InMg2SbTe2 (space group R3m, no. 160) / G0W0 from r²SCAN, with spin-orbit coupling where it matters, averaged at 300 K, over all directions / average effective mass of holes in one-shot GW: 0.23 m₀
B2AsP (space group P-4m2, no. 115) / G0W0 from r²SCAN, with spin-orbit coupling where it matters, averaged at 300 K, over all directions / average effective mass of holes in one-shot GW: 0.39 m₀
TaLiO2 (space group R3m, no. 160), start: r²SCAN, carriers: holes / G0W0 from r²SCAN, with spin-orbit coupling where it matters, averaged at 300 K, over all directions / average effective mass of holes in one-shot GW: 0.63 m₀
Th3GeO8 (space group P4/nbm, no. 125), start: r²SCAN, carriers: holes / G0W0 from r²SCAN, with spin-orbit coupling where it matters, averaged at 300 K, over all directions / average effective mass of holes in one-shot GW: 7.66 m₀
chalcopyrite zinc silicon arsenide / G0W0 from r²SCAN, with spin-orbit coupling where it matters, averaged at 300 K, over all directions / average effective mass of holes in one-shot GW: 0.36 m₀
3R-WS2 (space group R3m) / G0W0 from r²SCAN, with spin-orbit coupling where it matters, averaged at 300 K, over all directions / average effective mass of holes in one-shot GW: 0.67 m₀ [expt.: WS2 (single-layer 2H, P63/mmc): hole mass 0.45 m_e (monolayer, doped, 85 K, ARPES)]
ordered W0.5Mo0.5S4 (space group P1, no. 1), start: r²SCAN, carriers: holes / G0W0 from r²SCAN, with spin-orbit coupling where it matters, averaged at 300 K, over all directions / average effective mass of holes in one-shot GW: 0.54 m₀
Zr4Hf3ThO16 (space group I-4m2, no. 119), start: r²SCAN, carriers: holes / G0W0 from r²SCAN, with spin-orbit coupling where it matters, averaged at 300 K, over all directions / average effective mass of holes in one-shot GW: 3.80 m₀
Ga2GeTe (space group Pmn2_1, no. 31), start: r²SCAN, carriers: holes / G0W0 from r²SCAN, with spin-orbit coupling where it matters, averaged at 300 K, over all directions / average effective mass of holes in one-shot GW: 0.19 m₀
cubic pyrochlore cadmium pyroniobate / G0W0 from r²SCAN, with spin-orbit coupling where it matters, averaged at 300 K, over all directions / average effective mass of holes in one-shot GW: 1.40 m₀
Al2Ga4Sb5As (space group P3m1, no. 156), start: r²SCAN, carriers: holes / G0W0 from r²SCAN, with spin-orbit coupling where it matters, averaged at 300 K, over all directions / average effective mass of holes in one-shot GW: 0.22 m₀
SnCa2GeTe4 (space group Pm, no. 6), start: r²SCAN, carriers: holes / G0W0 from r²SCAN, with spin-orbit coupling where it matters, averaged at 300 K, over all directions / average effective mass of holes in one-shot GW: 0.21 m₀
SnZrSi2Se6 (space group C2, no. 5) / G0W0 from r²SCAN, with spin-orbit coupling where it matters, averaged at 300 K, over all directions / average effective mass of holes in one-shot GW: 0.79 m₀
SnCa2TeO7 (space group Imma, no. 74), start: r²SCAN, carriers: holes / G0W0 from r²SCAN, with spin-orbit coupling where it matters, averaged at 300 K, over all directions / average effective mass of holes in one-shot GW: 2.06 m₀
alpha-PbO2-type germania (space group Pbcn, no. 60), start: r²SCAN, carriers: holes / G0W0 from r²SCAN, with spin-orbit coupling where it matters, averaged at 300 K, over all directions / average effective mass of holes in one-shot GW: 1.90 m₀
MgCa3Ge2Te2O14 (space group C2/m, no. 12), start: r²SCAN, carriers: holes / G0W0 from r²SCAN, with spin-orbit coupling where it matters, averaged at 300 K, over all directions / average effective mass of holes in one-shot GW: 1.67 m₀
SiC (space group Pbca), start: r²SCAN, carriers: holes / G0W0 from r²SCAN, with spin-orbit coupling where it matters, averaged at 300 K, over all directions / average effective mass of holes in one-shot GW: 0.76 m₀ [expt.: SiC (6H, P63mc): hole mass 1 m_e (p-type, Hall measurements)]
HfRa2O4 (space group I4/mmm, no. 139) / G0W0 from r²SCAN, with spin-orbit coupling where it matters, averaged at 300 K, over all directions / average effective mass of holes in one-shot GW: 1.33 m₀
HfBa2O4 (space group I4/mmm, no. 139) / G0W0 from r²SCAN, with spin-orbit coupling where it matters, averaged at 300 K, over all directions / average effective mass of holes in one-shot GW: 1.60 m₀
PbSr3SeS3 (space group Pm-3m, no. 221) / G0W0 from r²SCAN, with spin-orbit coupling where it matters, averaged at 300 K, over all directions / average effective mass of holes in one-shot GW: 0.20 m₀
AlGa7Sb4As4 (space group P-42m, no. 111), start: r²SCAN, carriers: holes / G0W0 from r²SCAN, with spin-orbit coupling where it matters, averaged at 300 K, over all directions / average effective mass of holes in one-shot GW: 0.24 m₀
Cd2Ge2AsP3 (space group P222_1, no. 17) / G0W0 from r²SCAN, with spin-orbit coupling where it matters, averaged at 300 K, over all directions / average effective mass of holes in one-shot GW: 0.30 m₀
MgAl2S4 (space group Fd-3m) / G0W0 from r²SCAN, with spin-orbit coupling where it matters, averaged at 300 K, over all directions / average effective mass of holes in one-shot GW: 0.96 m₀